At the RPBE level, CsYTe3O8 in R-3 shows a formation energy per atom of -1.54 eV per atom.
At the B3LYP level, Sr4V2O4(Se2O5)(SeO3)4 in Fdd2, No. 43 shows a formation energy per atom of -1.89 eV per atom.
Measurements on LiAlSi2O6 (C2/c) find a formation enthalpy of -3053.5 kJ/mol (α-spodumene, 298.15 K). At the optB88-vdW level, LiAlSi2O6 in C2/c shows a formation energy per atom of -3.00 eV per atom.
At the r2SCAN, corrected for spin-orbit coupling level, L10 PtHg shows a formation energy per atom of -0.01 eV per atom.
According to vdW-DF-cx, KAsSe2 in Cc, No. 9 has a formation energy per atom of -0.59 eV per atom.
Experiment gives RbClO3 (R3m) a formation enthalpy of -0.8134 eV/atom (298 K). At the revPBE+D3 level, rubidium chlorate (RbClO3) in R3m, No. 160 shows a formation energy per atom of -0.77 eV per atom.
At the B3LYP level, L12 ZrRh3 in Pm-3m shows a formation energy per atom of -0.91 eV per atom.
According to DFT-PBEsol, NaCeP2Se6 in P21/c has a formation energy per atom of -0.72 eV per atom.
At the DFT-PBE level, half-Heusler LiCdP shows a formation energy per atom of -0.49 eV per atom.
According to vdW-DF-cx, type-I clathrate Ba4Cu3Ge20 has a formation energy per atom of -0.33 eV per atom.
Experimentally, NaH (Fm-3m) has a formation enthalpy of -56.3 kJ/mol (at 298 K, from a table of selected values). According to RPBE, NaCl-type sodium hydride has a formation energy per atom of -0.15 eV per atom.
Experimentally, AsI3 (R-3) has a formation enthalpy of -0.15 eV/atom (298 K). According to vdW-DF-cx, arsenic triiodide (AsI3) in R-3, No. 148 (remark: it relaxed far from the starting structure) has a formation energy per atom of -0.19 eV per atom.
In experiments on CaS (Fm-3m), the formation enthalpy is -478.3 kJ/mol (B1, 298 K). At the DFT-r2SCAN level, oldhamite (calcium sulfide) shows a formation energy per atom of -2.46 eV per atom.
Experimentally, HfB2 (P6/mmm) has a formation enthalpy of -329 kJ/mol (298 K). At the vdW-DF3-opt2 level, hexagonal hafnium diboride shows a formation energy per atom of -1.04 eV per atom.
Experiment gives Li2B4O7 (I41cd) a formation enthalpy of -803.6 kcal/mol (polycrystal, 298 K, solution calorimetry). At the rVV10 level, Li2B4O7 in I41cd shows a formation energy per atom of -2.53 eV per atom.
At the LAK level, CaMn2O4 in Pbcm, No. 57 shows a formation energy per atom of -2.54 eV per atom.
At the vdW-DF2 level, erbium monosilicide (ErSi) in Cmcm, No. 63 shows a formation energy per atom of -0.59 eV per atom.
At the DFT-PBEsol level, L12 LaPd3 in Pm-3m shows a formation energy per atom of -0.79 eV per atom.
At the vdW-DF2 level, delafossite copper gallium oxide shows a formation energy per atom of -1.48 eV per atom.
According to revPBE+D3, CoSb2O6 in P42/mnm (remark: D3 may have made this false) has a formation energy per atom of -1.22 eV per atom.
As measured, CaCl2 (Pnnm) has a formation enthalpy of -795.8 kJ/mol, or -2.749 eV/atom. At the r2SCAN+D3 level, orthorhombic calcium chloride in Pnnm, No. 58 shows a formation energy per atom of -2.81 eV per atom.
At the revPBE level, tetragonal sodium thioantimonate shows a formation energy per atom of -0.74 eV per atom.
At the r2SCAN, corrected for spin-orbit coupling level, orthorhombic cesium lead bromide shows a formation energy per atom of -1.44 eV per atom.
At the HSE06+D3 level, LiNiPO4 in Pnma (remark: D3 may have made this false) shows a formation energy per atom of -2.26 eV per atom.